First-principles data

Li2TiMoO6 in P4/mmm, no. 123 was studied in PBEsol+U, where its volume equals 11.4 Å³ per atom.

ordered Hf0.25Ti0.75O2 in Cmmm, no. 65 ((010) in-plane biaxial strain of +1.5%) was studied in DFT-PBE, where its calculated band gap equals 1.86 eV.

In2GaPAs2 in Imm2, no. 44 was studied in DFT-PBEsol (remark: doubtful: it includes the strain energy of another functional's geometry), where its formation energy equals -0.22 eV per atom.

NaAsSeTe in P3m1, no. 156 was studied in DFT-PBEsol, where its volume equals 33.0 Å³ per atom.

Mg2Bi in P6/mmm, no. 191 was studied in RPBE+SOC, where its volume equals 27.7 Å³ per atom.

Within DFT (r2SCAN), HfZrTiSiO8 in P2, no. 3 ((100) in-plane biaxial strain of +2%) (remark: doubtful) is found to have a hole mass (harmonic mean over directions) of 2.861 m_e.

B1 NaH ((001) in-plane biaxial strain of -0.5%) was studied in DFT-PBEsol, where its volume equals 13.7 Å³ per atom. Measurements on unstrained NaH (Fm-3m) find a volume of 14.53 Å³/atom (diffraction).

Within DFT-PBE, BaPbSn2O6 in Pmm2, no. 25 (remark: doubtful) is found to have a calculated band gap of 0.76 eV.

Within DFT-PBEsol, Li3Ag2F5 in Immm (-0.8% biaxial strain in the (001) plane) is found to have a volume of 10.4 Å³ per atom.

Within DFT (r2SCAN), Ti3Pt3Ge2Si in C2221, no. 20 is found to have a mean electron effective mass of 0.58 electron masses.

Within DFT-PBE, YFe3 in R-3m, no. 166 ((0001) in-plane biaxial strain of +1.6%) is found to have a density of states within about 0.4 eV of the Fermi level of 0.998 states/eV per atom, a spin polarisation near the Fermi level of -23.41 %, a largest spin moment on one atom of 2.274 μB, an energy relative to the unstrained cell of 3.736 meV/atom and a mean in-plane stress, positive in tension of 2.419 GPa. Experiment gives unstrained YFe3 (R-3m) an ordered moment of 1.77 μB (polycrystal, for Fe, 2 K, mean over Fe sites).

AgPdSn in I4/mmm, no. 139 was studied in PET-OMat-S (machine-learned potential), where its shear modulus (Hill average) equals 27.84 GPa, its Young's modulus (Hill average) equals 75.82 GPa, its elastic constant C11 equals 119.8 GPa, its elastic constant C12 equals 85.56 GPa, its elastic constant C13 equals 73.00 GPa and its elastic constant C33 equals 120.6 GPa.